First-principles data

formula, space group, system, functional, remark, result, observed
YSc3Ru6Ni2, R3m, -, BLYP, -, electronic density of states near the Fermi level (within about 0.4 eV) 0.880 states/eV per atom, -
SnGe2C3Si2, P1, +2.4% biaxial strain in the (001) plane, SCAN, -, "theoretical direct gap Eg,dir 0.174 eV", -
C₆H₈N₂O₂, "P2₁/c, no. 14", at 2 GPa, HSE06+D3, -, volume per atom 7.8 A^3/atom, "C6H8N2O2 (P21/c) at ambient pressure: volume 9.31 Å³/atom (293 K, diffraction)"
BaIrIn₂, "Cmcm, no. 63", at 1 GPa, r2SCAN, -, theoretical bandgap 0.00 eV, -
LiCuPb₂Cl₆, "R3, no. 146", -, DD-r2SCANH, -, optical absorption threshold at 10 per micron 4.811 eV; R(589 nm) 10.94 %; real part of the complex refractive index at 589 nm 1.988; Im(ñ) at 589 nm 0.000; real part of the complex refractive index at 193 nm 2.706; Im(ñ) at 193 nm 0.490, -
SnZn4S3Se2, Imm2, -, r2SCAN+SOC, -, volume per atom 23.1 A^3/atom, -
NbPt₂Se₄Te₂, "Cm, no. 8", -, r2SCAN+rVV10, -, minimum first-shell coordination distance d_min of Se 2.444 Å; distance from Se to its farthest first-shell neighbor 2.667 Å, -
rocksalt CaS, "Fm3̄m, no. 225", -, r2SCAN, -, electron effective mass 0.42 m_0, -
C₁₄H₈Se₂, "P2₁/c, no. 14", -, LDA, -, electron effective mass 2.17 m_0, -
Sr₂NiTaO₆, "Fm3̄m, no. 225", -, LDA+U, -, theoretical bandgap 0.00 eV, -
KIn₂TiCl₆, "R3, no. 146", -, PBEsol, -, enthalpy of formation -1.36 eV per atom, -
C₃HClO₃, "P2₁/c, no. 14", -, r2SCAN+D3(BJ), -, enthalpy of formation -0.62 eV per atom, -
Tl₂PdS₂, "Cmc2₁, no. 36", -, HSE06, -, "theoretical direct gap Eg,dir 0.947 eV", -
Ba₂PdS, "R3̄m, no. 166", -, optB86b-vdW, -, volume per atom 32.9 A^3/atom, -
Ni₃PdSn₃, "Cm, no. 8", -, LDA, doubtful: it includes the strain energy of another functional's geometry, enthalpy of formation -0.25 eV per atom, -
CaPt₂Au₄, "I4/mmm, no. 139", +2.4% uniaxial strain along [110], r2SCAN+SOC, -, electronic density of states near the Fermi level (within about 0.2 eV) 0.420 states/eV per atom, -
CeAs₅, "P2₁/m, no. 11", -, PBEsol+SOC, -, electronic density of states near the Fermi level (within about 0.4 eV) 1.452 states/eV per atom; largest on-site spin moment 0.355 μ_B; largest absolute orbital contribution to an atom's magnetic moment 0.367 μ_B, -
MgScAl₆, "P4/mmm, no. 123", -, LAK, -, electronic density of states near the Fermi level (within about 0.2 eV) 0.343 states/eV per atom, -
ZrSnSe₂S₂, "P4̄, no. 81", +0.8% biaxial strain in the (110) plane, PBEsol, -, strain energy per atom 0.186 meV/atom; direction-averaged in-plane stress σip (positive for tension) 0.230 GPa, -
SnSeTe, "C2/m, no. 12", +0.5% biaxial strain in the (100) plane, HSE06, -, theoretical bandgap 0.00 eV, -
Mg₄Pt₂Ag, "R3̄m, no. 166", -, LDA (VWN), -, theoretical bandgap 0.00 eV, -
Ge₄SSe₂Te, "P4/mmm, no. 123", -, PBEsol, -, incompressibility 64 GPa, -
TlNbO₄, "P2/c, no. 13", on the lattice of InNbO4, HSE06, -, "theoretical direct gap Eg,dir 4.030 eV", -
Fe₄PdPtB₄, "P4/m, no. 83", spins ferromagnetic, LDA, -, electronic density of states near the Fermi level (within about 0.4 eV) 0.768 states/eV per atom; spin polarisation near the Fermi level -29.06 %; largest on-site spin moment 1.733 μ_B, -
MoCr8, I4/mmm, -, r2SCAN, -, unit cell dimension a 8.594 Å; cell length c 2.868 Å; theoretical density 8.027 g/cm³; average nearest-neighbor distance ⟨dNN⟩ 2.425 Å, -
RhAu, "I4₁/amd, no. 141", -, optPBE-vdW, -, volume per atom 16.2 A^3/atom, -
Mn₂Co₂PtNi₃, "C2/m, no. 12", -, PET-OMat-S (machine-learned potential), not the ground state, incompressibility 211 GPa, -
Co₃N, "P6₃22, no. 182", +1.6% biaxial strain in the (10-10) plane, EV93, -, electronic density of states near the Fermi level (within about 0.2 eV) 1.155 states/eV per atom; spin polarisation near the Fermi level -56.48 %; largest on-site spin moment 1.063 μ_B, -
UPSe, "P4/nmm, no. 129", -, r2SCAN, -, net spin moment 0.83 μ_B/atom, "UPSe (I4/mmm): saturation moment per atom 0.3433 μB (5 K, spontaneous moment from easy-axis magnetisation)"
Ga₂Al₆N₆AsP, "Cm, no. 8", +3% uniaxial strain along [100], PBEsol, -, strain energy per atom 8.863 meV/atom; applied uniaxial stress (σ > 0 for tension) 7.330 GPa, -
Ag5Cu3, I4mm, -2% uniaxial strain along [100], r2SCAN, -, theoretical bandgap 0.00 eV, -
Co₃AuSn₂, "P3̄m1, no. 164", spins ferromagnetic, RPA@PBEsol, doubtful: it includes the strain energy of another functional's geometry, enthalpy of formation 0.09 eV per atom, -